When Rb2Al2SO3 [R-3m] is calculated with GGA-PBE, the average electron effective mass is 0.37 m_e. We ran r2SCAN+rVV10 on HfNb₂TiC₄ [C2/m, #12] (biaxially strained by -0.5% in the (100) plane) and found that its density of electronic states g(E) within roughly 0.2 eV on either side of the Fermi level is 0.309 states/eV per atom. When B2 TmZn is calculated with GGA-PBEsol, the density of electronic states g(E) within roughly 0.2 eV on either side of the Fermi level is 3.757 states/eV per atom, the ⟨v_F⟩ is 0.843 10⁵ m/s, the near-E_F spin polarization is -85.73 % and the maximum site-projected spin moment is 1.309 Bohr magnetons. We ran GGA-PBEsol on Pd3CuSn4 [P-3m1] and found that its volume is 19 Å³ per atom. We ran GGA-PBEsol on Ge7Si [C2/m] (+0.5% biaxial strain in the (001) plane) and found that its strain energy per atom is 0.540 meV per atom and its avg. in-plane stress (+ = tension) is 0.817 GPa. When In₄N₃P [P3m1, #156] is calculated with GGA-PBEsol, the ρ is 6.273 g cm⁻³, the nearest-neighbor distance averaged over all atoms is 2.203 Å, the lattice parameter a is 3.660 Å, the c-axis lattice parameter is 12.15 Å and the average first-shell bond length around the In site is 2.193 Å. We ran PET-OMat-S (machine-learned potential) on PtNiCu₃ [P3m1, #156] and found that its elastic stiffness c44 is 31.27 GPa, its Poisson's ratio (Voigt–Reuss–Hill average) is 0.411, its longitudinal wave velocity of the polycrystalline aggregate is 4.011 km s⁻¹, its aggregate shear-wave velocity V_S is 1.558 km s⁻¹ and its Debye temperature from elastic wave velocities is 219.6 K. We ran LAK on D019 Fe₃Sn [P6₃/mmc, #194] (spin-polarized, FM) and found that its density of electronic states g(E) within roughly 0.2 eV on either side of the Fermi level is 0.452 states/eV per atom, its near-E_F spin polarization is -32.99 % and its maximum site-projected spin moment is 2.830 Bohr magnetons. Measurements on Fe3Sn (P63/mmc) find an ordered moment of 2.2 μB (for Fe, saturation magnetisation). When TaNbCN [P6̄, #174] is calculated with GGA-PBE, the density of electronic states g(E) within roughly 0.4 eV on either side of the Fermi level is 0.364 states/eV per atom. We ran GGA-PBEsol on Ga₂AlN₃ [P3m1, #156] (under biaxial strain of +1.5% in the (0001) plane, other dimensions fixed) and found that its harmonic average of the effective mass of holes over crystal directions is 0.613 m_e, its strain energy per atom is 7.137 meV per atom and its avg. in-plane stress (+ = tension) is 6.848 GPa. When Al₄PSb₃ [Pmm2, #25] (biaxially strained by +2% in the (001) plane) is calculated with r²SCAN, the theoretical band gap is 0.9 eV. We ran GGA-PBE on La2CrVO6 [P4/mmm] (remark: doubtful) and found that its density of electronic states g(E) within roughly 0.2 eV on either side of the Fermi level is 0.442 states/eV per atom, its near-E_F spin polarization is 19.20 % and its maximum site-projected spin moment is 2.159 Bohr magnetons. We ran rigid-ion Morse (force field) on CuFeZr2O6 [R3] and found that its elastic stiffness c44 is 63.62 GPa, its Poisson's ratio (Voigt–Reuss–Hill average) is 0.290, its longitudinal wave velocity of the polycrystalline aggregate is 6.520 km s⁻¹, its aggregate shear-wave velocity V_S is 3.547 km s⁻¹ and its Debye temperature from elastic wave velocities is 524.0 K. When La2AgCuSb4 [P-4m2] is calculated with GGA-PBEsol, the density of electronic states g(E) within roughly 0.2 eV on either side of the Fermi level is 0.318 states/eV per atom. When 15R-ZnS is calculated with Stillinger-Weber (force field), the ΔE relative to P63mc (form 1) is -0.02 meV per atom. When face-centered cubic Li is calculated with MEAM (force field), the Voigt–Reuss–Hill shear modulus is 5.62 GPa, the VRH-averaged elastic modulus E is 14.75 GPa, the relative energy vs. the R3̄m polymorph is -0.29 meV per atom and the Poisson's ratio (Voigt–Reuss–Hill average) is 0.311. In experiments on Li (Im-3m), the shear modulus is 4.22 GPa. In experiments on Li (bcc, Im-3m), the Young's modulus is 11.47 GPa (83 K). In experiments on Li (phase not stated), the Poisson's ratio is 0.359 (83 K). We ran r2SCAN+rVV10 on Hf₂Zr₂TiSe₁₀ [R3̄m, #166] (remark: doubtful: it includes the strain energy of another functional's geometry) and found that its E_form is -1.1 eV per atom. When K2Te [Fm-3m] (+3.6% shear strain between [001] and [110]) is calculated with GW (G0W0 from PBE), the theoretical band gap is 3.6 eV. When Mo₂S₂SeTe [P3m1, #156] is calculated with r2SCAN+D3(BJ), the lattice parameter a is 3.289 Å, the c-axis lattice parameter is 12.96 Å, the ρ is 6.327 g cm⁻³ and the nearest-neighbor distance averaged over all atoms is 2.482 Å. We ran GGA-PBEsol on CuPt-ordered In₂SbAs (biaxially strained by -1.2% in the (0001) plane) and found that its volume is 31 Å³ per atom. When BaSrRuO4 [I4mm] is calculated with LAK, the magnetization M is 0.3 μB per atom. We ran DFT-LDA on Sc₂InAlO₆ [R3, #146] and found that its E_form is -3.3 eV per atom. We ran GGA-PBEsol on M'-YTaO₄ and found that its volume is 12 Å³ per atom. In experiments on it, the volume is 12.21 Å³/atom (diffraction). We ran GGA-PBE on ZrTi₃O₈ [Cm, #8] (biaxially strained by -3% in the (100) plane) and found that its lattice parameter a is 12.86 Å, its lattice constant b is 3.712 Å, its c-axis lattice parameter is 6.531 Å, its ρ is 4.011 g cm⁻³, its nearest-neighbor distance averaged over all atoms is 1.872 Å and its shortest O nearest-neighbour distance is 1.742 Å.